| compound | space group | case | measured | theory | remark | net spin moment [μB/atom] |
|---|---|---|---|---|---|---|
| Ba2RuInO6 | Fm-3m | +1.5% biaxial strain in the (111) plane, other dimensions held | - | AM05 | not the ground state | 0.30 |
| Y2CrN | R-3m | (0001)-plane biaxial strain: +3%, cell clamped out of plane | - | DFT (r2SCAN) | - | 0.78 |
| Mo3Mn3Ir3Si2Ge | Imm2 | - | - | AM05 | doubtful | 0.54 |
| CrGa2Se4 | P-3m1 | lattice parameters set to CrGa2S4 values | - | rVV10 | - | 0.42 |
| Fe2In3 | P-3m1 | - | - | HSEsol | - | 1.02 |
| CoPt3 | C2/m | +3.6% biaxial strain in the (001) plane | unstrained Co0.25Pt0.75 (Pm-3m): saturation moment per atom 0.61 μB | hybrid DFT (HSE06) | - | 0.86 |
| cubic perovskite strontium ferrate(IV) | - | - | saturation moment per atom 0.7 μB (in a saturating field, 4 K, pulsed-field magnetization along [111]) | DFT (LDA) | - | 0.63 |
| Co3MgC | Pm-3m | lattice parameters set to Co3ZnC values | - | DFT (LDA) | - | 0.15 |
| Ru3Si | Fm-3m | - | - | DFT (r2SCAN) | - | 0.78 |
| Co2PdPt5 | I4/mmm | under uniaxial strain of +2.4% in the [001] direction | - | LDA (VWN) | - | 0.70 |
| HfZrMn4 | F-43m | -0.5% uniaxial strain along [110] | - | DFT (PBEsol) | - | 0.45 |
| ordered LaCo4Al0.5Ga0.5 | Immm | - | - | hybrid DFT (HSE06) | - | 1.27 |
| NiCu | P-6m2 | lattice parameters set to PdCu values | - | PBEsol+SOC | - | 0.13 |
| PtMn | Pm-3m | lattice parameters set to NiMn values | - | r2SCAN-L | - | 2.17 |
| rhombohedral BiFeO3 | R3c | -3% biaxial strain in the (0001) plane | BiFeO3 (perovskite): saturation moment per atom 0.01 μB (in a saturating field, 5 K, weak ferromagnetism of canted antiferromagnet, epitaxial film, SQUID magnetometry) | LAK | - | 0.00 |
| Ti2Al5Ag | Amm2 | - | - | DFT (PBEsol) | - | 0.01 |
| inverse Heusler Fe2CoSi | F-43m | biaxially strained by -0.75% in the (001) plane | unstrained Fe2CoSi (F-43m): saturation moment per atom 1.3 μB (polycrystal, 1.8 K, SQUID magnetometry) | DFT (LDA) | - | 1.16 |
| VWSe2Te2 | P-6m2 | - | - | vdW-DF-cx | - | 0.16 |
| iron platinum (FePt) | Pmma | - | FePt (L1_0, P4/mmm): saturation moment per atom 1.7 μB (approximate value, magnetometry) | DFT (r2SCAN) | - | 0.00 |
| MnNi5 | Cmmm | applied [100]–[010] shear of +1.12% | - | optB86b-vdW | - | 1.01 |
| W3Mn | Cmmm | - | - | hybrid DFT (HSE06) | - | 0.82 |
| Co3Pt6Ni2Pd | P-1 | - | - | PBEsol+SOC | - | 0.74 |
| spinel MgV2O4 | Fd-3m | - | - | optB88-vdW | not the ground state | 0.56 |
| antiperovskite Mn3CuN | Pm-3m | - | - | AM05 | not the ground state | 1.84 |